Simulation summary

With r2SCAN, we obtain for Y₂Nb₄Al₃N₃ [C2/c] a ΔHf of -0.99 eV per atom. With r2SCAN, we obtain for Ba₃ScTi₂O₉ [P-3m1] a ΔHf of -3.31 eV per atom. Calculations on CaRhAl [Pnma] with r2SCAN yield a ΔHf of -0.70 eV per atom. With r²SCAN+rVV10, we obtain for Na3PmCl6 [R3] a ΔHf of -2.35 eV per atom. With r2SCAN, we obtain for ordered Zn₃In₀.₂₅Ga₁.₇₅ [R-3m] a ΔHf of 0.14 eV per atom. Calculations on Ca₂LaCu₆ [P6/mmm] with r2SCAN yield a ΔHf of -0.11 eV per atom. With r²SCAN+rVV10, we obtain for C₂₀H₁₄I₂N₄O₂ [P-1] a ΔHf of 0.07 eV per atom. With r2SCAN, we obtain for BaSrPtAg [Amm2] a ΔHf of -0.57 eV per atom. With r2SCAN, we obtain for Ni2Rh5Pt [I4/mmm] a ΔHf of -0.01 eV per atom. With r2SCAN, we obtain for Ni₅Pd₅Pt₂ [C2/m] a ΔHf of -0.02 eV per atom. Calculations on HfTa₂Nb₂ [R-3m] with r2SCAN yield a ΔHf of 0.04 eV per atom. Calculations on Ta3WIr4 [Pmmm] with r2SCAN yield a ΔHf of -0.58 eV per atom. Calculations on Cs₂P₂S₆ [Immm] with r²SCAN+rVV10 yield a ΔHf of -0.85 eV per atom. Calculations on BaCuO₂ [P6₃/mmc] with r²SCAN+U yield a ΔHf of -1.70 eV per atom. With r2SCAN, we obtain for Co₆Ni₈Pt [R-3] a ΔHf of 0.00 eV per atom. With r2SCAN, we obtain for PrCr₂B₆ [Immm] a ΔHf of -0.50 eV per atom. Calculations on Pm₆ReO₁₂ [R-3] with r2SCAN yield a ΔHf of -3.32 eV per atom. Calculations on t-CPPD (Ca₂P₂O₇·2H₂O) with r2SCAN yield a ΔHf of -2.31 eV per atom. Calculations on (N2H6)(BF4)2 [P-1] with r²SCAN+rVV10 yield a ΔHf of -1.94 eV per atom. Calculations on AgRuF₇ [P2₁/c] with r2SCAN yield a ΔHf of -1.76 eV per atom. With r2SCAN, we obtain for Sc₂CrAl₃ [P6₃/mmc] a ΔHf of -0.46 eV per atom. With r²SCAN+rVV10, we obtain for Na₂NdBiTe₄ [P2/m] a ΔHf of -1.10 eV per atom. With r2SCAN, we obtain for PdTi₆N₄ [Cmcm] a ΔHf of -1.57 eV per atom. With r²SCAN+U, we obtain for Ba2MnPtO6 [P-3m1] a ΔHf of -2.17 eV per atom. With r2SCAN, we obtain for TaMnIrPt [Pmmm] a ΔHf of -0.61 eV per atom. With r2SCAN, we obtain for Na₄Ce₃NpS₈ [R-3m] a ΔHf of -2.05 eV per atom. With r2SCAN, we obtain for Rh₂NiGe [Fm-3m] a ΔHf of -0.32 eV per atom. Calculations on KCd(OCN)3 [Pnma] with r2SCAN yield a ΔHf of -0.81 eV per atom. Calculations on C₆H₄IN₃ [Cmce] with r²SCAN+rVV10 yield a ΔHf of 0.18 eV per atom. Calculations on Mg₂CuSi [Amm2] with r2SCAN yield a ΔHf of -0.08 eV per atom. With r2SCAN, we obtain for MgSO₄ [Pnma] a ΔHf of -2.11 eV per atom. When it is measured, the formation enthalpy is -1290 kJ/mol (powder, 298.15 K, HCl solution calorimetry by Ko and Daut). Calculations on K₂(NH₃)H₂ [Cm] with r²SCAN+rVV10 yield a ΔHf of -0.31 eV per atom.